Calculated properties

Formula  Symmetry  measured  Method  Remark  Computed E_gap [eV]
Cs2KMnI6  P-3m1  -  HSE06  -  0.00
LaSc2Si4  Immm  -  r2SCAN  -  0.00
Sr3ReO6  P21/c  -  HSE06  -  0.96
Na2TiSb2Se6  C2/m  -  HSE06  -  0.87
K3B3O4(OH)4·2H2O  Cmc21  -  HSE06  -  6.52
BaBiSe3  C2/m  BaBiSe3 (orthorhombic BaBiSe3 type, P212121): band gap = 0.9 eV (powder, 300 K, diffuse reflectance)  HSE06  -  1.38
LiIr(SO4)2  C2/m  -  r2SCAN  -  2.17
Bi16O25  I-42m  -  HSE06  -  0.55
Rb2Ag2US4  C2/m  -  HSE06  -  2.29
potassium metaarsenate (KAsO3)  P212121  -  HSE06  -  5.40
K3MgIn3Cl8  R-3m  -  r²SCAN+rVV10  -  3.40
PdSiTe3  C2/m  -  HSE06  -  1.25
Ce2PBr2  P-3m1  -  r²SCAN+rVV10  -  0.00
KNa2MgH5  Immm  -  HSE06  -  3.92
Hf3Co8Pd  R3m  -  r2SCAN  -  0.00
SrGaZr2N4  Cmcm  -  r2SCAN  -  0.00
Na2TlHoBr6  R3  -  r²SCAN+rVV10  4f levels left out  4.32
LaPrNd2O4Se3  Amm2  -  r2SCAN  4f levels left out  1.72
TlLa4Cl5  C2/m  -  HSE06  -  0.00
La2In3  P4/mbm  -  r2SCAN  -  0.00
Pd2ZrO6  P-31m  -  HSE06  -  2.81
C15H13Br4NO4  P-1  -  HSE06  -  3.31
CaInPuBr6  P-31c  -  r²SCAN+U  -  1.76
KSn  I41/acd  -  HSE06  -  1.20